Simulation summary

According to DFT (PBEsol), Zn₂HgMgS₄ in P3m1, trigonal has a V/N of 21.5 Å³ per atom.

At the WC level, ordered InAs₀.₅Sb₀.₅ in Cm, monoclinic shows a V/N of 31.2 Å³ per atom.

According to HSE06 hybrid DFT, Au₅AgTi₂ in Cmmm, orthorhombic has a V/N of 16.9 Å³ per atom.

In experiments on CdO (Fm-3m), the volume is 12.94 Å³/atom (diffraction). According to HSE06 hybrid DFT, CdO in R3m, rhombohedral has a V/N of 16.3 Å³ per atom.

According to r2SCAN meta-GGA, ZrCaGeO₅ in C2/c, monoclinic has a V/N of 13.4 Å³ per atom.

At the r2SCAN meta-GGA level, Ag₂CaO₄ in I4₁/a, tetragonal shows a V/N of 12.7 Å³ per atom.

Experiment gives unstrained SnSrO3 (Pnma) a volume of 13.07 Å³/atom (diffraction). According to rigid-ion Morse (force field), SnSrO₃ in Cmcm, orthorhombic (-1.6% [100] uniaxial strain) has a V/N of 13.2 Å³ per atom.

According to rVV10, ordered In₀.₅Al₀.₅Cl₃ in C2, monoclinic (ε_biax = -0.5% in the (001) plane) has a V/N of 24.5 Å³ per atom.